DFT results

tetragonal SbAl2PAs2 in I-4m2, no. 119 (at 2 GPa) was studied in revPBE, where its theoretical energy band gap equals 0.00 eV. Within AM05, monoclinic lanthanum niobium oxide LaNbO4 in P2/c, no. 13 (on the lattice of YNbO4) is found to have a theoretical energy band gap of 3.44 eV. Experiment gives unstrained LaNbO4 (monoclinic fergusonite, C2/c) a band gap of 4.35 eV (powder, UV-vis diffuse reflectance). Within HSE06, trigonal strontium cadmium zinc arsenide SrCdZnAs2 in P3m1, no. 156 (+1% biaxial strain in the (0001) plane) is found to have a theoretical energy band gap of 0.87 eV. Within HSE06@PBE, ZrSiC2 in P63mc is found to have a theoretical energy band gap of 1.61 eV. Within HSE06@PBE, orthorhombic strontium lead hafnium sulfide SrPbHf2S6 in Amm2, no. 38 is found to have a theoretical energy band gap of 1.93 eV. Within SCAN, CrB-type VB (+1.5% biaxial strain in the (001) plane, other dimensions held) is found to have a theoretical energy band gap of 0.00 eV. Measurements on unstrained VB (Cmcm) find a band gap of 0 eV (metallic, no gap). monoclinic ruthenium palladium nickel silicide Ru4PdNi3Si4 in Pm, no. 6 (+1% uniaxial strain along [010], other dimensions held) was studied in PBEsol, where its theoretical energy band gap equals 0.00 eV. monoclinic GeZrO4 in P21/m, no. 11 (-1% uniaxial strain along [010]) was studied in PBEsol, where its theoretical energy band gap equals 3.58 eV. Ge2ZrHfO6 in P4/mmm was studied in r²SCAN, where its theoretical energy band gap equals 1.67 eV. Within PBE, monoclinic GaHgS2Cl in P2/m, no. 10 is found to have a theoretical energy band gap of 0.60 eV. Within PBE, monoclinic GeSi5C5Sn in Cm, no. 8 is found to have a theoretical energy band gap of 0.00 eV. trigonal Mg4GeSiO8 in P3m1, no. 156 was studied in HSE06@PBE, where its theoretical energy band gap equals 5.91 eV. Within PBE, trigonal magnesium zinc oxide MgZn2O3 in P3m1, no. 156 (-4.5% biaxial strain in the (10-10) plane) is found to have a theoretical energy band gap of 1.12 eV. In experiments on MgZn2O3 (alloy, P63mc), the band gap is 3.99 eV (film, optical transmission). Within PBEsol, monoclinic gallium aluminum nitride GaAl3N4 in Cc, no. 9 is found to have a theoretical energy band gap of 3.48 eV. Experiment gives Al0.75Ga0.25N (alloy, wurtzite, P63mc) a band gap of 5.25 eV (film, 300 K, deep-UV photoluminescence). Within LDA, an ultrathin sheet of bismuth telluride Bi2Te3 is found to have a theoretical energy band gap of 0.93 eV. FePI in Pmn21 (-2% uniaxial strain along [010]) was studied in PBEsol+U, where its theoretical energy band gap equals 0.72 eV. rhombohedral Ga4PAs3 in R3m, no. 160 (on the lattice of In4PAs3) was studied in LDA, where its theoretical energy band gap equals 0.00 eV. Measurements on Ga4PAs3 (alloy, F-43m) find a band gap of 1.72 eV (film, photoluminescence). trigonal hafnium niobium molybdenum nitride HfNb2Mo3N6 in P3m1, no. 156 was studied in LAK, where its theoretical energy band gap equals 0.00 eV. Within HSE06@PBE, rock-salt ZnO in Fm-3m (-2% biaxial strain in the (110) plane) is found to have a theoretical energy band gap of 2.49 eV. When unstrained ZnO (P63mc) is measured, the band gap is 3.37 eV (powder, 10 K, photoluminescence). 1T-SnSe2 in P-3m1 (+0.5% uniaxial strain along [1-100]) was studied in B3PW91, where its theoretical energy band gap equals 1.30 eV. In the lab, unstrained SnSe2 (CdI2 type, P-3m1) shows a band gap of 1.03 eV (single crystal, 77 K, indirect, forbidden transitions, phonon energy ignored, optical absorption edge). Within r²SCAN, monoclinic SnGe4Si7 in Cm, no. 8 (+2.25% uniaxial strain along [010]) is found to have a theoretical energy band gap of 0.48 eV. Within LAK, hexagonal Ru-Rh compound Ru9Rh in P-6m2, no. 187 (-2% biaxial strain in the (0001) plane) is found to have a theoretical energy band gap of 0.00 eV. Within LDA, SbTaBi2Cl2 in P-6m2 is found to have a theoretical energy band gap of 0.00 eV. triclinic ZrZn4GeSi2N8 in P1, no. 1 was studied in vdW-DF-cx, where its theoretical energy band gap equals 2.52 eV.